When InP (F-43m) is measured, the volume is 25.27 Å³/atom (diffraction). At the MACE-MPA-0 (a learned potential that was trained on PBE), at its own relaxed structure and not DFT's level, zinc blende indium(III) phosphide [#216] shows a V/N of 26.7 Å3/atom. According to PBE0, Mn4Nb2O9 [P-3c1] has a computed min. direct gap of 4.40 eV. In the lab, Tl6SeI4 (P4/mnc) shows a band gap of 1.86 eV (tetragonal, direct). According to DFT-r2SCAN, thallium selenoiodide [#128] has a computed min. direct gap of 1.90 eV. In experiments on Pb (Fm-3m), the cohesive energy is 2.03 eV per atom (0 K). According to DFT-r2SCAN, face-centered cubic metallic lead has a crystal cohesive energy of 2.81 eV/atom. Measurements on BaSe (Fm-3m) find a band gap of 3.58 eV. According to G₀W₀@r2SCAN, plus r2SCAN's shift by spin-orbit coupling, rock-salt BaSe [Fm-3m] (on the r2SCAN+rVV10 structure) has a computed VBM–CBM gap of 3.46 eV. At the PBE0 level, lithium barium fluoride [#221] shows an ε_inf of 2.43. According to vdW-DF3-opt2, In2 Li2 Se6 Si1 [#9] has a ΔH_f of -0.73 eV/atom. Experimentally, FePt (L1_0, P4/mmm) has a Debye temperature of 340 K (correlated Debye model). At the DFT-PBEsol level, L10 FePt [P4/mmm] shows a compressional wave velocity v_p of 4.95 km s⁻¹, a transverse sound velocity v_t of 2.71 km s⁻¹ and a T_D of 376 K. According to B3LYP, Co3Al2Si3O12 garnet has a computed min. direct gap of 4.80 eV. When CdTeO3 (phase not stated) is measured, the band gap is 3.9 eV (direct). At the HSE06, corrected for spin-orbit coupling level, beta-cadmium tellurite [#62] shows a computed VBM–CBM gap of 3.86 eV. Measurements on SrSO4 (Pnma) find a refractive index of 1.622 (celestine) and a size of the birefringence of 0.009 (celestine, at 589 nm, gamma minus alpha). At the DFT-HSE06 level, celestine (strontium sulfate) (single point on the r2SCAN geometry) (remark: on the structure from r²SCAN, of the electrons alone, at long wavelengths) shows a refractive index (RI) of 1.62 and a Δn of 0.0105. According to r2SCAN+rVV10, K2FeGe3Se8 [P21] has a local spin moment on Fe of 3.31 Bohr magnetons.